Calculated properties

Crystal; Symmetry; Case; Functional; Remark; Result; lab value
Li5TiNAs2; P4/mmm; -; LDA; doubtful: the k-mesh, or the interpolation on it, may be too coarse; electronic density of states near the Fermi level (within about 0.2 eV) 0.137 states/eV per atom; -
TaSiC2; P3m1; -; PBEsol; -; average volume per atom 12 A^3/atom; -
ScGa2AlO6; R3; +1.2% uniaxial strain along [0001]; PET-OMAD-S (machine-learned potential); -; average volume per atom 10 A^3/atom; -
Hf2MoWSi8; C222; -; MACE-MPA-0 (machine-learned potential); -; bulk elastic modulus 186 GPa; -
Cd1 K4 P2; R-3m; +1.6% uniaxial deformation along [11-20], cell otherwise fixed; PBEsol; without LO-TO splitting; ω_max(Γ) 343 cm-1; unstrained Cd1 K4 P2 (R-3m): highest zone-centre phonon 355 cm⁻¹ (powder, far-infrared absorption)
lanthanum gallate (LaGaO3); Imma; -; PET-MAD-S 1.6 (machine-learned potential); -; average volume per atom 12 A^3/atom; LaGaO3 (Pnma): volume 11.74 Å³/atom (diffraction)
hexagonal YPdAl; P-62m; -; PBE; -; average volume per atom 20 A^3/atom; -
SnSi9; I-4m2; +1% uniaxial strain along [001], other dimensions held; GFN1-xTB (tight binding); -; computed band-gap energy 0.3 eV; -
Li3AsO4; I4/mmm; -; PBEsol; -; electron band mass 0.98 m_e; -
willemite-II silicon nitride; -; -1.5% biaxial strain parallel to (111); PBE; -; "unit cell dimension a 6.438 Å; density ρ 3.493 g/cm³; mean nearest-neighbour (NN) spacing 1.738 Å; distance from silicon to the closest atom in its first coordination shell 1.736 Å; longest Si bond length in the first coordination shell 1.750 Å; strain along the (111) plane normal 0.669 %"; unstrained Si3N4 (phase not stated): density 3.18 g/cm³ (whiskers)
Co1 Ni1 Si8 V2; R3m; -; PBE; -; "unit cell dimension a 3.650 Å; unit-cell parameter c 43.98 Å; density ρ 4.361 g/cm³; mean nearest-neighbour (NN) spacing 2.356 Å; distance from vanadium to the closest atom in its first coordination shell 2.500 Å; longest V bond length in the first coordination shell 2.698 Å"; -
ZnI2O6; P21; -0.75% biaxial strain in the (001) plane; PET-MAD-S 1.6 (machine-learned potential); -; "strain energy per atom 0.337 meV/atom; ⟨σ_∥⟩ (tension positive) -0.504 GPa"; -